Computed values

PBE predicts that spinel Fe2GaO4 (remark: doubtful: it includes the strain energy of another functional's geometry) has a formation energy per atom of -1.41 eV/atom.
PET-OMat-S (machine-learned potential) gives Cd on the Ga site (site 2 of 3) in Ga4AlB3N8 (space group Pmm2) (1 out of 8) a ΔE_sub of 4.17 eV.
PBEsol predicts that Ge on the Bi site (site 1 of 2) in ScBi2GaO6 (space group R3) (1 out of 8) has a lattice parameter along the a axis of 5.602 Å, a unit cell dimension c of 14.04 Å, an average of the 6 shortest interatomic distances from the doping site of 2.252 Å and a change in average atomic volume of -0.344 %.
PBE predicts that a neutral Pt vacancy in L10 PtPd (space group P4/mmm) (under -0.75% of biaxial strain in the (001) plane, 32-atom cell, Pt-rich) has an E_form of 1.27 eV.
PBEsol predicts that the (10-10) surface of wurtzite AlN (space group P63mc) (8.1 Å film) has an E_vac − E_VBM of 5.68 eV. In the lab, AlN (P63mc) shows an ionisation energy of 9.5 eV (air-exposed epitaxial film, unchanged after sputter and anneal, synchrotron ARUPS).
PET-MAD-S 1.6+D3(BJ) (machine-learned potential) gives InSbSeTe2 (space group R3m) a VRH shear modulus G of 15.70 GPa, a VRH Young's modulus of 40.80 GPa, an elastic tensor component C11 of 76.94 GPa, an elastic tensor component C12 of 30.32 GPa, an elastic tensor component C13 of 18.90 GPa and an elastic tensor component C33 of 38.34 GPa.
MACE-MPA-0 (machine-learned potential) predicts that GeTi2SnO8 (space group R3m) (remark: doubtful: the cell and its end members may not have kept one structure) has a mixing energy relative to GeTi3O8 and GeSn3O8 in the R3m structure of -12.07 meV atom⁻¹.
PBEsol gives Sc on the La site in Sr2LaRuO6 (space group R-3) (1 out of 4) (remark: not the ground state) a lattice parameter along the a axis of 5.844 Å, a unit cell dimension c of 14.09 Å, an average of the 6 shortest interatomic distances from the doping site of 2.119 Å and a change in average atomic volume of -4.301 %.
LDA predicts that Li substituting for Cu in SrCu2As2 (space group I4/mmm) (1 in 10) (remark: doubtful: it includes the strain energy of another functional's geometry) has a ΔE_sub of -1.06 eV.
SCAN predicts that neutral Si on the Ni site in RuNiSi4 (space group P4/mmm) (24 atoms per supercell) has a DOS within ~0.4 eV of E_F of 0.261 states/eV per atom.
rigid-ion Morse (force field) gives alpha-quartz GeO2 a mean atomic volume of 16.6 Å^3/atom. Experimentally, it has a volume of 13.53 Å³/atom (diffraction).
PBEsol predicts that W2Mo5(100) (space group C2/m) (4.7-Å-thick slab) has an E_vac − E_F of 4.13 eV.
rev-vdW-DF2 gives SnGeSeTe (space group R3m) a lowest zone-center optical phonon frequency (negative if imaginary) of 62.88 cm-1.
PBEsol gives the (0001) surface of Co3Ga (space group P63/mmc) (4.0 Å film) a mean nearest-neighbour (NN) spacing of 2.399 Å, a film thickness t from the outermost nuclear positions of 2.498 Å and a minimum interatomic distance of 2.357 Å.
PBEsol predicts that monoclinic ZrO2 has a mean atomic volume of 11.6 Å^3/atom. In experiments on it, the volume is 11.74 Å³/atom (diffraction).
PBEsol predicts that a two-dimensional structure of AlTaTe4 has an E_vac − E_F of 4.88 eV.
PBE gives α-LiFeO2-type LiInO2(001) (9.5-Å-thick slab) a mean nearest-neighbour (NN) spacing of 2.177 Å, a film thickness t from the outermost nuclear positions of 7.227 Å and a minimum interatomic distance of 2.162 Å.
LDA predicts that a two-dimensional structure of MgCdCl4 (space group P2/c) (number of layers: 2) has a cleavage energy of 0.15 J/m^2.
PW91 gives the (0001) facet of quartz (SiO2) (space group P3_121) (11.0-Å-thick slab) an E_vac − E_VBM of 8.17 eV. Experimentally, SiO2 (amorphous) has an ionisation energy of 9.4 eV.
PBEsol predicts that scheelite-type ZrGeO4(001) (10.5-Å-thick slab) has an E_vac − E_VBM of 7.53 eV.
LDA gives a neutral In vacancy (site 1 of 5) in In5PAs4 (space group Cm) (30-atom supercell, referenced to the pure elements) (remark: doubtful: it includes the strain energy of another functional's geometry) an E_form of 3.63 eV.
PBEsol gives CoPd2Ni5Si8 (space group Pm) a theoretical band gap E_g of 0.00 eV.
PBE gives InAlSTe (space group C2) a highest phonon frequency at q = 0 for the cell used in the calculation of 401.9 cm-1.
PBE predicts that the (110) surface of In2PAs (space group I-42d) (17.2 Å film) has a surface energy γ of 0.52 J/m^2.
PBE gives neutral B on the Al site in RuAl2B6 (space group R-3m) (36 atoms per supercell) a DOS within ~0.4 eV of E_F of 0.217 states/eV per atom.
BLYP gives Ta substituting for W in WMoO6 (space group P4mm) (1 in 4) (remark: doubtful: it includes the strain energy of another functional's geometry) a ΔE_sub of -0.84 eV.
PBE gives TaVC(11-20) (space group P3m1) (6.0-Å-thick slab) (remark: doubtful: it includes the strain energy of another functional's geometry) a surface energy γ of 3.45 J/m^2.
LDA predicts that the (100) surface of monoclinic InGaO3 (space group C2/m) (6.4 Å film) (remark: doubtful: it includes the strain energy of another functional's geometry) has a surface energy γ of 0.63 J/m^2.
PBEsol predicts that the (110) surface of zinc-blende CdTe (space group F-43m) (4.6 Å film) has a surface energy γ of 0.24 J/m^2.
PBEsol predicts that TiMoCS(11-20) (space group P-6m2) (8.0-Å-thick slab) (remark: doubtful: it includes the strain energy of another functional's geometry) has a surface energy γ of 2.06 J/m^2.
PBEsol gives Ru2Rh(001) (space group Cmcm) (4.3-Å-thick slab) a surface energy γ of 2.76 J/m^2.
PBEsol gives Cd3Zn2S5(010) (space group Cm) (7.9-Å-thick slab) an EA of 4.13 eV.